Computed values

formula	symmetry	case	method	remark	result	experiment
rutile-type RuO2	-	-	PET-OMat-S (machine-learned potential)	-	Hill-averaged shear modulus G_H 108.1 GPa; Hill Young's modulus E_H 284.6 GPa; C11 304.6 GPa; C12 226.6 GPa; C13 189.4 GPa; C33 552.5 GPa	-
GeSi3C4	Pmm2	-3% biaxial strain in the (001) plane	rev-vdW-DF2	-	density of states N(E) averaged over approximately E_F ± 0.2 eV 0.196 states/eV per atom; ΔE vs. the undeformed cell 25.34 meV atom⁻¹; avg. in-plane stress (+ = tension) -12.52 GPa	-
Ge2ZrSiO6	Pmm2, no. 25	-	HSE06	-	calculated min. direct gap 3.390 eV	-
PbGeCO	P3m1, no. 156	-	PBE	doubtful: it includes the strain energy of another functional's geometry	heat of formation 0.44 eV per atom	-
Ag3Cu3Sn2	Pmm2	-	PET-MAD-S 1.6 (machine-learned potential)	without LO-TO splitting	maximum zone-center phonon frequency (no LO-TO splitting) 184 cm-1	-
WTa	Cmmm, no. 65	-	LDA	-	density of states N(E) averaged over approximately E_F ± 0.2 eV 0.650 states/eV per atom; ⟨v_F⟩ 7.210 10⁵ m/s	-
BN	P-6m2, no. 187	-0.5% uniaxial strain along [11-20]	rev-vdW-DF2	-	lowest zone-centre optic mode frequency (negative when imaginary) 47.03 cm-1	-
ordered In0.5Ga0.5S	-	2D sheet, on the lattice of InGaSe2	HSE03	-	EA 4.89 eV	-
SrSc2HfO6	Imm2	-1.5% biaxial strain in the (001) plane	PBEsol	-	hole effective mass (harmonic mean over directions) 1.094 m₀; ΔE vs. the undeformed cell 4.045 meV atom⁻¹; avg. in-plane stress (+ = tension) -3.544 GPa	-
PbGe15	P3m1, no. 156	-	rSCAN	-	density of states N(E) averaged over approximately E_F ± 0.4 eV 0.077 states/eV per atom	-
C15 HfZn2	Fd-3m	-	PBEsol	-	crystallographic density D_x 10.87 g/cc; avg. NN distance r_NN 2.704 angstrom; unit cell dimension a 7.231 angstrom; ⟨d_NN⟩ (Hf site, 16-fold coordination) 3.031 angstrom	a = 7.32 Å (experimental value quoted from Drašner and Blažina)
AlCu6Ge	Pmm2, no. 25	-1% biaxial strain in the (100) plane	PBEsol	-	average volume per atom 11.9 A^3/atom	-
La2YScO6	P3m1	-	SevenNet-l3i5 (machine-learned potential)	-	C11 165.7 GPa; C12 141.6 GPa; C13 71.10 GPa; C33 127.6 GPa; C44 41.32 GPa	-
IrMn	P4/mmm	+3% uniaxial strain along [110]	LDA	-	unit cell dimension a 2.633 angstrom; c 3.561 angstrom; crystallographic density D_x 16.64 g/cc; avg. NN distance r_NN 2.549 angstrom; minimum first-shell distance around Mn 2.549 angstrom; longest Mn bond length in the first coordination shell 2.633 angstrom	unstrained IrMn (P4/mmm): a = 2.726, c = 3.643 Å (diffraction)
ordered YTa0.5Nb0.5O4	C2, no. 5	+1.5% uniaxial strain along [001], other dimensions held	PBEsol	-	lowest zone-centre optic mode frequency (negative when imaginary) 120.2 cm-1	-
Sn2CGe	P-4m2	-	PET-OMAD-S (machine-learned potential)	-	average volume per atom 21.6 A^3/atom	-